DFT results

| Compound | Space group | System | Theory | Calculated band gap [eV] | lab value |
|---|---|---|---|---|---|
| B3As2N | Cmc21 | - | HSE | 2.48 | - |
| Zn2SiO4 phase II | - | - | B1WC | 4.37 | Zn2SiO4 (willemite, R-3): band gap = 5.4 eV |
| ScMg3AlO6 | R3m | - | DD-r2SCANH | 7.17 | - |
| SrAgCu2 | R-3m | - | sX-LDA | 0.00 | - |
| Nb2CoIr | P4/mmm | - | rVV10 | 0.00 | - |
| RbCdIrH6 | F-43m | - | BLYP+D3(BJ)+SOC | 2.36 | - |
| Ba2Sb2O7 | Imma | - | DD-RSH-CAM | 4.46 | - |
| ordered Si0.25Ge0.75O2 | P-4 | +2.4% biaxial strain in the (001) plane, other dimensions held | r2SCAN50 | 10.03 | - |
| KCa2InBr6 | R3 | on the lattice of KSr2InBr6 | HSE | 4.66 | - |
| Zn2PN3 | Cmc21 | -2% biaxial strain in the (010) plane | HSE | 4.33 | unstrained Zn2PN3 (Cmc21): band gap = 4.2 eV (powder, N K-edge X-ray emission and absorption spectroscopy) |
| CsAg2ScP2O8 | P-3m1 | on the lattice of CsK2ScP2O8 | HSE | 3.85 | - |
| Hf4AlPb | I422 | - | HSE | 0.00 | - |